wurtzite ZnS, biaxially strained by -3% in the (0001) plane, cell otherwise fixed by r2SCAN → conduction-band effective mass 0.21 m₀; vs measured: unstrained ZnS (P63mc): electron mass = 0.28 m_e (experimental value quoted from Madelung's 1992 compilation)
zinc-blende BP (F-43m), -2.4% biaxial strain in the (001) plane by LDA → conduction-band effective mass 0.31 m₀; vs measured: unstrained BP (zincblende, F-43m): electron mass = 0.67 m_e (300 K)
Al1 In2 P1 Sb2 (I4̄m2) by rSCAN → conduction-band effective mass 0.06 m₀
Be1 S2 Zn1 (P3m1), ε = +2% along [0001], all other strain components zero by rSCAN → conduction-band effective mass 0.51 m₀